First-principles data

Al (space group Fm-3m), -3.6% uniaxial strain along [111] by PET-OMat-S (machine-learned potential) => energy relative to the unstrained cell 5.671 meV/atom, uniaxial stress, positive in tension -3.078 GPa
Ta3W2Ru (space group #123) by DFT-PBEsol => density of states within about 0.2 eV of the Fermi level 0.530 states/eV per atom, shear modulus (Hill average) 99.88 GPa, Young's modulus (Hill average) 266.6 GPa, elastic constant C11 415.9 GPa, elastic constant C12 217.6 GPa, elastic constant C13 178.4 GPa
ordered Hf0.5Ti0.5Au (space group #99), -2.25% biaxial strain parallel to (001) by DFT-r2SCAN => lattice constant a 3.338 Å, lattice constant c 6.378 Å, density 14.50 g/cm³, mean distance to the nearest neighbour 2.769 Å, shortest distance from Au to its first shell of neighbours 2.719 Å, longest distance from Au to its first shell of neighbours 3.338 Å
ordered Mg0.5Zn0.5Se (space group #160), +3% biaxial strain parallel to (0001) by optPBE-vdW => energy relative to the unstrained cell 12.81 meV/atom, mean in-plane stress, positive in tension 2.634 GPa
BiFeO3 (bismuth ferrite) (space group #6) by DFT-r2SCAN (remark: not the ground state) => magnetic moment 1.00 μB per atom; vs observed: BiFeO3 (perovskite): saturation moment per atom = 0.01 μB (in a saturating field, 5 K, weak ferromagnetism of canted antiferromagnet, epitaxial film, SQUID magnetometry)
MgHfPtZn (space group #216), +0.75% biaxial strain parallel to (001) by DFT-HSE06 => volume 17.1 Å³ per atom
Pb4SSe2Te (space group #160), 4 GPa by DFT-HSE06 => lowest optical phonon at the zone centre (negative if imaginary) 41.37 cm⁻¹
SrN6 (space group #70), 7.5 GPa by DFT-r2SCAN (remark: without LO-TO splitting) => highest zone-center phonon 2234 cm⁻¹
RbScTe2 (space group #166) by DFT-HSE06 => formation energy -1.44 eV per atom
DyTi2Co2 (space group #69) by DFT-r2SCAN (remark: doubtful: the cell isn't fully relaxed) => density of states within about 0.4 eV of the Fermi level 1.317 states/eV per atom, spin polarisation near the Fermi level -43.18 %, largest spin moment on one atom 4.864 μB
ScNbO4 (space group C2/c) by DFT-r2SCAN => formation energy -3.34 eV per atom
SrAlPt2Sn (space group #119) by DFT-PBEsol => formation energy -0.82 eV per atom
MoCu4 (space group R-3m) by EAM (force field) => volume 13.3 Å³ per atom
RbInS2 (space group #140) by DFT-PBEsol => volume 26.6 Å³ per atom; vs observed: RbInS2 (C2/c): volume = 29.33 Å³/atom (diffraction)
Sc2CuAgSe4 (space group #8), 6 GPa by DFT-PBEsol (remark: without LO-TO splitting) => highest zone-center phonon 293 cm⁻¹
InS (indium monosulfide) (space group #12) by r²SCAN+D3(BJ) => volume 26.2 Å³ per atom; vs observed: InS (Pnnm): volume = 23.29 Å³/atom (diffraction)
Sc3N (space group P63/mcm) by DFT-r2SCAN => density of states within about 0.2 eV of the Fermi level 1.217 states/eV per atom
ordered ScTe0.5S0.5 (space group #166) by DFT-PBEsol => calculated band gap 0.00 eV
Cs2Sb2OTe3 (space group #1) by MACE-MPA-0 (machine-learned potential) => bulk modulus 9 GPa
Sc3ZrCu2 (space group #123), -2.4% biaxial strain parallel to (001) by PET-OMat-S (machine-learned potential) => energy relative to the unstrained cell 7.177 meV/atom, mean in-plane stress, positive in tension -2.545 GPa
Mg2Ag6B (space group #225) by DFT-HSE06 => bulk modulus 85 GPa
CdBe5S4Te2 (space group #156) by SCAN => electron effective mass 0.49 electron masses
ZnO (zinc oxide) (space group #186), -1% biaxial strain parallel to (11-20) by GW (G0W0@r²SCAN) => calculated band gap 2.23 eV; vs observed: unstrained ZnO (phase not stated): band gap = 3.37 eV (bulk literature value)
Ca2CdI6 (space group C2/m) by SevenNet-l3i5+D3(BJ) (machine-learned potential) => bulk modulus 14 GPa
Pb3SnSe3Te (space group R3m), -3% biaxial strain in the (0001) plane, other dimensions held by DFT-PBEsol => energy relative to the unstrained cell 19.37 meV/atom, mean in-plane stress, positive in tension -3.809 GPa
LaPtSn (space group #187), -3.6% biaxial strain parallel to (11-20) by r²SCAN+rVV10 => volume 23.8 Å³ per atom; vs observed: unstrained LaPtSn (Pnma): volume = 23.63 Å³/atom (diffraction)
Ti3LiAl2 (space group Cmmm) by DFT-HSE06 => density of states within about 0.2 eV of the Fermi level 0.639 states/eV per atom
Nb4Ni4SiGe3 (space group #107), uniaxial strain ε = +1.5% along [110] by DFT-PBEsol => density of states within about 0.4 eV of the Fermi level 0.722 states/eV per atom, energy relative to the unstrained cell 1.762 meV/atom, uniaxial stress, positive in tension 2.573 GPa
ordered AlP0.25As0.75 (space group #160) by DFT-PBEsol => elastic constant C13 40.11 GPa, elastic constant C33 147.0 GPa, elastic constant C44 36.00 GPa, Poisson's ratio (Hill average) 0.271, Vickers hardness (empirical estimate) 6.175 GPa, longitudinal speed of sound in a polycrystal 6.199 km/s
Hf4GaSi (space group #97) by DFT-PBEsol => density of states within about 0.4 eV of the Fermi level 0.805 states/eV per atom
MgSiN2 (magnesium silicon nitride) (space group #166) by RPA@r²SCAN => formation energy -0.28 eV per atom
NaScBi2O6 (space group #146) by DFT-PBEsol => electron effective mass 0.50 electron masses